Simulation summary

Crystal & Space group & Case & experimental value & Method & Remark & Result \\
\hline
ferroelectric orthorhombic ZrO$_{2}$ (100) surface & - & 13.3 Å thick film & - & GGA-PBE & - & average nearest-neighbor distance 2.030 Å; film thickness (nucleus to nucleus) 12.83 Å; minimum atomic pair distance r$_{min}$ 1.994 Å \\
Al1 O4 Ta1 (110) surface & C2/m & 3.6 Å thick film & - & GGA-PBE & - & average nearest-neighbor distance 1.854 Å; film thickness (nucleus to nucleus) 2.984 Å; minimum atomic pair distance r$_{min}$ 1.825 Å \\
CoFe & Cmmm & (100) surface, 4.2 Å film & - & SevenNet-0 (machine-learned potential) & - & surface energy σ 2.99 J/m^2 \\
Al2 La1 O6 Y1 & R32 & neutral Al on the La site (Al$_\text{La}$), 40 atoms per supercell, pure elements as reference & - & r2SCAN meta-GGA & doubtful: it includes the strain energy of another functional's geometry & energy of formation 5.01 eV \\
Al2 As3 Ga1 (100) surface & Imm2 & 10.2 Å thick film & - & DFT-LDA & - & theoretical energy band gap 0.82 eV \\
Ge2 Ti1 (010) surface & Immm & 8.8 Å thick film & - & r2SCAN meta-GGA & - & electron work function 4.22 eV \\
YbBiSb & Amm2 & (010) surface, 9.1 Å film & - & r2SCAN meta-GGA & - & electron work function 3.73 eV \\
W & Im-3m & (111) surface, 6.4 Å film & W (bcc, Im-3m): mean surface energy = 2.8 J/m² & GGA-PBEsol & - & surface energy σ 4.05 J/m^2 \\
Al5 As3 P1 Sb1 (010) surface & Cm & 4.1 Å thick film & - & PET-OMAD-S (machine-learned potential) & - & surface energy σ 0.66 J/m^2 \\
fcc Cu & - & - & volume = 11.81 Å³/atom (diffraction) & GGA-PBEsol & - & V/N 11.3 Å^3/atom \\
Cd3 Nb2 P2 Sb2 & Cmm2 & - & - & r2SCAN meta-GGA & doubtful: the cell and its end members may not have kept one structure & energy of mixing ΔE$_{mix}$ (reference states: Nb$_{2}$Cd$_{3}$P$_{4}$ and Nb$_{2}$Cd$_{3}$Sb$_{4}$, both in space group P-43m) -22.45 meV/atom \\
LaYO3 & Cm & - & - & GGA-PBE & - & a-axis lattice constant 13.77 Å; unit-cell edge length b 3.775 Å; c 9.103 Å; cell angle beta (conventional cell) 103.6 ° \\
spinel FeCr$_{2}$S$_{4}$ & Fd-3m & neutral Cr monovacancy (V$_\text{Cr}$), periodic cell with 28 atoms & - & r2SCAN meta-GGA & - & electronic DOS in a window of about ±0.4 eV centered on the Fermi energy 0.259 states/eV per atom; spin polarization P close to the Fermi level 89.29 %; total spin moment m$_{s}$ of the cell 2 Bohr magnetons; maximum spin magnetic moment on a single atom 3.468 Bohr magnetons \\
Pd1 Si1 (001) surface & P4/nmm & 10.1 Å thick film & - & r2SCAN meta-GGA & doubtful & electronic DOS in a window of about ±0.2 eV centered on the Fermi energy 0.215 states/eV per atom \\
Au3 In1 & - & (100) slab, thickness ≈ 7 Å, Cd substituted for the outermost Au & - & DFT-LDA & doubtful & electronic DOS in a window of about ±0.2 eV centered on the Fermi energy 0.258 states/eV per atom \\
Co1 Fe1 Ni1 (100) surface & Imm2 & 3.7 Å thick film & - & GGA-PBE & - & surface energy σ 2.29 J/m^2 \\
ordered ZrSi$_{1.5}$Ge$_{0.5}$ (100) surface & C2 & 4.5 Å thick film & - & GGA-PBE & - & average nearest-neighbor distance 2.537 Å; film thickness (nucleus to nucleus) 2.582 Å; minimum atomic pair distance r$_{min}$ 2.396 Å \\
Cd2HgS2Se & P3m1 & (11-20) surface, 6.4 Å film & - & HSE06@PBE & - & theoretical energy band gap 2.11 eV \\
β-Sn-type InSb (100) surface & - & 11.6 Å thick film & - & PW91 & - & surface energy σ 0.27 J/m^2 \\
In2PO5 & P-1 & - & - & GGA-PBEsol & - & theoretical energy band gap 2.24 eV \\
Ge1 Se6 Sn2 & C2/m & - & - & r2SCAN meta-GGA & doubtful: it includes the strain energy of another functional's geometry & formation energy from the elements -0.33 eV/atom \\
Cd2 Se3 Te1 Zn2 & R3m & - & - & HSE06 hybrid DFT & doubtful: it includes the strain energy of another functional's geometry & energy of mixing ΔE$_{mix}$ (reference states: CdZnTe$_{2}$ and CdZnSe$_{2}$, both in space group R3m) 36.98 meV/atom \\
H6 Mg2 Os1 (111) surface & Fm-3m & 7.6 Å thick film & - & SCAN & doubtful: it includes the strain energy of another functional's geometry & surface energy σ 0.56 J/m^2 \\
Sc3Ga2AlN6 & Cm & neutral Sc vacancy (site 1 of 3), 36-atom cell, from the pure elements & - & GGA-PBE & - & energy of formation 9.09 eV \\
Se4 Ti5 & I4/m & - & - & r2SCAN meta-GGA & - & electronic DOS in a window of about ±0.4 eV centered on the Fermi energy 0.706 states/eV per atom \\
N8 Nb1 Ti7 & C2/m & neutral N monovacancy (V$_\text{N}$) (site 4 of 4), periodic cell with 32 atoms & - & GGA-PBEsol & - & electronic DOS in a window of about ±0.4 eV centered on the Fermi energy 0.419 states/eV per atom \\
Ag1 In1 Sn1 & P3m1 & - & - & GGA-PBEsol & - & electronic DOS in a window of about ±0.2 eV centered on the Fermi energy 0.434 states/eV per atom \\
Co4 Cu1 (001) surface & Immm & 6.1 Å thick film & - & MEAM (force field) & - & surface energy σ 2.03 J/m^2 \\
Cd3 Hg1 S3 Te1 & Cm & - & - & Stillinger-Weber (force field) & - & B$_{0}$ 57 GPa \\
ordered AlAs$_{0.2}$Sb$_{0.8}$ & Cm & - & - & GGA-PBEsol & - & directional harmonic mean hole mass ⟨1/m$_{h}$*⟩⁻¹ 0.189 m_0 \\
Al1 Ge10 Si1 & P1 & intermediate pair configuration & - & GFN1-xTB (tight binding) & - & E(pair) − E(isolated defects) 0.052 eV \\
WO3 & Pm-3m & - & WO3 (P21/c): volume = 13.22 Å³/atom (diffraction) & r2SCAN meta-GGA & - & V/N 13.8 Å^3/atom \\